First-principles data

YCu2AlGe (I4mm), at 5 GPa
functional: r2SCAN meta-GGA
a-axis lattice constant: 4.011 Å
unit-cell parameter c: 10.05 Å
mass per unit volume: 6.483 g/cm³
mean NN distance: 2.520 Å
⟨d⟩ from the Ge site to its 5 NNs: 2.403 Å

NbTi2S2Se4 (P3m1)
functional: v2-sregTM
mean density of states in a window of roughly ±0.2 eV centred on EF: 0.438 states/eV per atom

PdFe2Te4 (C2/m)
functional: PET-OMat-S (machine-learned potential)
frequency of the lowest Γ-point optical mode (negative values denote imaginary frequencies): 65.59 cm-1

InGa3AlSb5 (Cm), [1-100] axis strained uniaxially by +1.5%
functional: DFT-LDA
energy difference ΔE with respect to the unstrained lattice: 1.520 meV/atom
stress along the uniaxial loading direction (positive for tension): 1.139 GPa

Ca2CrO4 (I4/mmm)
functional: r2SCAN meta-GGA
mean density of states in a window of roughly ±0.2 eV centred on EF: 0.354 states/eV per atom
spin polarisation near the Fermi level: 100 %
largest local spin magnetic moment μ_spin: 1.942 μ_B

C5H9F4Hg2NO2 (P1)
functional: GAM
average electron effective mass: 1.29 m0

HfTiNb2Si4 (Pmmm)
functional: MACE-MPA-0 (machine-learned potential)
volume per atom: 15.9 Å3/atom

Sc6S2OSe6 (Imm2), (001) biaxial strain, ε = -1.2%
functional: HSE06 hybrid DFT
maximum distance from Sc to its first-shell neighbors: 2.597 Å
ε⊥ (normal to the (001) plane): 1.570 %

Cr3PtAu4 (P2/m), +2.4% uniaxial strain along [100]
functional: r2SCAN meta-GGA
net spin moment: 0.00 μB/atom

wurtzite zinc monoselenide, [11-20] axis strained uniaxially by +3%
functional: GGA-PBEsol
volume per atom: 22.6 Å3/atom
lab value: unstrained ZnSe (P63mc): volume = 22.39 Å³/atom (diffraction)

CS2 (carbon bisulfide) (P-3m1)
functional: rVV10
volume per atom: 14.8 Å3/atom

Ba2AgHg4Sb3 (P-4m2)
functional: PET-OMat-S (machine-learned potential)
remark: doubtful: it relaxed to a cell whose proportions differ from the given one's by over 8%
frequency of the lowest Γ-point optical mode (negative values denote imaginary frequencies): -39.61 cm-1